Q: What does r2SCAN give for Sn substituting for Fe (SnFe) (site 1 of 2) in rhombohedral Al1 Bi1 Fe2 O6 in R3, #146 (substituted fraction x = 1/8)?
A: The calculated largest spacing between adjacent energy levels near the Fermi level is 1.350 eV and the calculated highest occupied to lowest unoccupied eigenvalue gap is 0.000 eV.

Q: What does HSE06@PBE give for Te substituting for S (TeS) (site 3 of 3) in trigonal ordered Hf₀.₅Zr₀.₅S₁.₅Se₀.₅ in P3m1, #156 (substituted fraction x = 1/12)?
A: The calculated largest spacing between adjacent energy levels near the Fermi level is 0.926 eV and the calculated highest occupied to lowest unoccupied eigenvalue gap is 0.926 eV.

Task: estimate the optB88-vdW result for Bi substituting for Se in Ga4TeSeS2 in P3m1 (1 in 4) (remark: doubtful).
Answer: calculated largest spacing between adjacent energy levels near the Fermi level 0.412 eV

Q: What does PBEsol give for a neutral Li interstitial (Liᵢ) in tetragonal Ag1 Ba1 Ge1 Li1 Se4 in I4̄, #82 (supercell of 32 atoms)?
A: The calculated largest spacing between adjacent energy levels near the Fermi level is 0.584 eV and the calculated highest occupied to lowest unoccupied eigenvalue gap is 0.000 eV.

Task: estimate the PBEsol result for N substituting for C (NC) (site 2 of 2) in 4H-SiC (substituted fraction x = 1/16).
Answer: calculated largest spacing between adjacent energy levels near the Fermi level 1.373 eV and calculated highest occupied to lowest unoccupied eigenvalue gap 0.000 eV
Measurements on undoped SiC (4H, P63mc) find a band gap of 3.26 eV (indirect).

Task: estimate the optB88-vdW result for N substituting for O (NO) (3-fold site) in ferroelectric orthorhombic HfO₂ (substituted fraction x = 1/16).
Answer: calculated largest spacing between adjacent energy levels near the Fermi level 2.808 eV and calculated highest occupied to lowest unoccupied eigenvalue gap 0.930 eV
In the lab, undoped HfO2 (amorphous) shows a band gap of 5.7 eV (electron energy loss spectroscopy).

Q: What does r2SCAN give for orthorhombic ordered InSe₀.₅S₀.₅ in Pmn2₁, #31?
A: The calculated largest spacing between adjacent energy levels near the Fermi level is 0.922 eV and the calculated highest occupied to lowest unoccupied eigenvalue gap is 0.922 eV.

Q: What does HSE06@PBE give for a neutral Cd vacancy in CdIn2Se4 in P-42m (28-atom cell)?
A: The calculated largest spacing between adjacent energy levels near the Fermi level is 1.241 eV, the calculated highest occupied to lowest unoccupied eigenvalue gap is 1.241 eV, the net magnetic moment of the simulation cell (spin only) is 2 μ_B and the maximum local spin moment is 0.206 μ_B.
Experiment gives undoped CdIn2Se4 (α, P-42m) a band gap of 1.55 eV (indirect, photoconductivity).

Q: What does HSE06@PBE give for a neutral Te vacancy (VTe) (site 2 of 3) in a sheet of ordered Sb₂Se₀.₅Te₂.₅ (supercell of 20 atoms) (remark: doubtful)?
A: The calculated largest spacing between adjacent energy levels near the Fermi level is 0.434 eV.

Task: estimate the PBE0 result for Ca substituting for Ba (CaBa) in orthorhombic Ba1 H2 in Pnma, #62 (substituted fraction x = 1/8).
Answer: calculated largest spacing between adjacent energy levels near the Fermi level 4.317 eV and calculated highest occupied to lowest unoccupied eigenvalue gap 4.317 eV

Task: estimate the r2SCAN result for Si substituting for P (site 1 of 2) in AgMnPO4 in P-1 (1 in 4) (remark: doubtful).
Answer: calculated largest spacing between adjacent energy levels near the Fermi level 1.191 eV

Q: What does HSE06@PBE give for Li4GeSiS6 in Cm?
A: The calculated largest spacing between adjacent energy levels near the Fermi level is 3.379 eV and the calculated highest occupied to lowest unoccupied eigenvalue gap is 3.379 eV.

Q: What does LDA give for Ge substituting for P (GeP) in orthorhombic B1 P1 S4 in I222, #23 (25% Ge-doped)?
A: The calculated largest spacing between adjacent energy levels near the Fermi level is 1.558 eV and the calculated highest occupied to lowest unoccupied eigenvalue gap is 0.000 eV.
Experimentally, undoped B1 P1 S4 (alloy, Ibam) has a band gap of 3.3 eV (UV-vis-NIR spectroscopy).

Task: estimate the HSE06 result for wurtzite ZnS in P6₃mc, #186.
Answer: calculated largest spacing between adjacent energy levels near the Fermi level 3.304 eV and calculated highest occupied to lowest unoccupied eigenvalue gap 3.304 eV
Experimentally, it has a band gap of 3.91 eV (2H, 2 K, gap at Gamma).

Task: estimate the PBE0 result for Hg substituting for Ga in InGaZnO4 in R3m (1 in 4) (remark: doubtful).
Answer: calculated largest spacing between adjacent energy levels near the Fermi level 1.722 eV and net magnetic moment of the simulation cell (spin only) 0.998 μ_B
In the lab, undoped InGaZnO4 (R-3m) shows a band gap of 3.27 eV (powder, optical gap).

Task: estimate the r2SCAN+D3(BJ)+SOC result for Se substituting for P (SeP) (site 1 of 2) in monoclinic ordered CdSnAs₀.₅P₁.₅ in C2, #5 (16.7% Se-doped).
Answer: calculated largest spacing between adjacent energy levels near the Fermi level 0.296 eV and calculated highest occupied to lowest unoccupied eigenvalue gap 0.000 eV

Task: estimate the HSE03 result for a neutral Cd vacancy (VCd) (site 1 of 2) in monoclinic ordered Mg₀.₄Cd₀.₄Zn₀.₂Te in Cm, #8 (supercell of 30 atoms).
Answer: calculated largest spacing between adjacent energy levels near the Fermi level 1.653 eV, net magnetic moment of the simulation cell (spin only) 2 μ_B and maximum local spin moment 0.323 μ_B

Q: What does r2SCAN give for zinc blende ScN?
A: The calculated largest spacing between adjacent energy levels near the Fermi level is 2.811 eV and the calculated highest occupied to lowest unoccupied eigenvalue gap is 2.811 eV.
In the lab, ScN (Fm-3m) shows a band gap of 0.9 eV.

Q: What does PBEsol give for rhombohedral Cr1 La1 O3 in R3̄c, #167?
A: The calculated largest spacing between adjacent energy levels near the Fermi level is 1.330 eV and the calculated highest occupied to lowest unoccupied eigenvalue gap is 1.330 eV.
As measured, Cr1 La1 O3 (orthorhombic, Pnma) has an optical gap of 3.4 eV (optical measurement).

Q: What does PBE+D3(BJ) give for beta-Si₃N₄?
A: The calculated largest spacing between adjacent energy levels near the Fermi level is 4.142 eV and the calculated highest occupied to lowest unoccupied eigenvalue gap is 4.142 eV.
In experiments on Si3N4 (amorphous), the band gap is 5.0 eV (approximate value).

Task: estimate the HSE06@PBE result for a neutral S interstitial (Sᵢ) in monoclinic ordered PbS₀.₆Se₀.₄ in C2/m, #12 (supercell of 30 atoms).
Answer: calculated largest spacing between adjacent energy levels near the Fermi level 0.905 eV and calculated highest occupied to lowest unoccupied eigenvalue gap 0.905 eV

Task: estimate the LDA result for chalcopyrite ZnGeP2 in I-42d.
Answer: calculated largest spacing between adjacent energy levels near the Fermi level 1.088 eV and calculated highest occupied to lowest unoccupied eigenvalue gap 1.088 eV
As measured, it has a band gap of 2.2 eV (chalcopyrite, 298 K).

Task: estimate the r2SCAN result for Mo2W2HO11 in I4mm.
Answer: calculated largest spacing between adjacent energy levels near the Fermi level 0.671 eV and calculated highest occupied to lowest unoccupied eigenvalue gap 0.000 eV

Task: estimate the AM05 result for Zr3HfO8 in Amm2.
Answer: calculated largest spacing between adjacent energy levels near the Fermi level 4.103 eV and calculated highest occupied to lowest unoccupied eigenvalue gap 4.103 eV

Task: estimate the HSEsol result for trigonal ordered Mg₀.₅Cd₀.₅Se₀.₇₅Te₀.₂₅ in P3m1, #156.
Answer: calculated largest spacing between adjacent energy levels near the Fermi level 1.694 eV and calculated highest occupied to lowest unoccupied eigenvalue gap 1.694 eV

Q: What does HSE06@PBE give for a neutral Al-on-La antisite defect (AlLa) in rhombohedral Al2 La1 O6 Y1 in R32, #155 (supercell of 40 atoms)?
A: The calculated largest spacing between adjacent energy levels near the Fermi level is 6.202 eV and the calculated highest occupied to lowest unoccupied eigenvalue gap is 6.202 eV.

Task: estimate the PBEsol result for a neutral Te vacancy (VTe) (site 3 of 4) in monoclinic ordered CdSe₀.₂Te₀.₈ in Cm, #8 (supercell of 30 atoms).
Answer: calculated largest spacing between adjacent energy levels near the Fermi level 0.479 eV and calculated highest occupied to lowest unoccupied eigenvalue gap 0.479 eV
Experiment gives undoped CdSe0.2Te0.8 (alloy, F-43m) a band gap of 1.43 eV (photoluminescence).

Q: What does HSE06@PBE give for a neutral S vacancy (VS) (site 1 of 2) in monoclinic Cl2 Nb1 S2 in C2/m, #12 (supercell of 30 atoms)?
A: The calculated largest spacing between adjacent energy levels near the Fermi level is 2.075 eV and the calculated highest occupied to lowest unoccupied eigenvalue gap is 2.075 eV.
In the lab, undoped Cl2 Nb1 S2 (C2/m) shows a band gap of 1.89 eV (single crystal, 298 K, indirect, optical absorption).

Task: estimate the PBE0+D4 result for a neutral Mg interstitial (Mgᵢ) in orthorhombic MgSiN₂ in Pna2₁, #33 (supercell of 32 atoms).
Answer: calculated largest spacing between adjacent energy levels near the Fermi level 2.901 eV and calculated highest occupied to lowest unoccupied eigenvalue gap 2.416 eV
When undoped MgSiN2 (wurtzite-type superstructure, orthorhombic, Pna21) is measured, the band gap is 5.6 eV (powder, X-ray absorption and emission spectroscopy).

Q: What does HSE06 give for Cu substituting for Mg (CuMg) (site 2 of 3) in hexagonal Mg2 O3 Zn1 in P6̄m2, #187 (8.33% Cu-doped)?
A: The calculated largest spacing between adjacent energy levels near the Fermi level is 3.604 eV, the calculated highest occupied to lowest unoccupied eigenvalue gap is 3.604 eV, the net magnetic moment of the simulation cell (spin only) is 1 μ_B and the maximum local spin moment is 0.743 μ_B.

Q: What does SCAN give for rhombohedral ordered Ge₀.₇₅Si₀.₂₅ in R3m, #160?
A: The calculated largest spacing between adjacent energy levels near the Fermi level is 0.556 eV and the calculated highest occupied to lowest unoccupied eigenvalue gap is 0.556 eV.

Q: What does HSE06@PBE give for a neutral Si-on-Ge antisite defect (SiGe) (site 1 of 3) in monoclinic ordered Ge₁.₅Si₁.₅N₄ in Cc, #9 (supercell of 28 atoms)?
A: The calculated largest spacing between adjacent energy levels near the Fermi level is 4.691 eV and the calculated highest occupied to lowest unoccupied eigenvalue gap is 4.691 eV.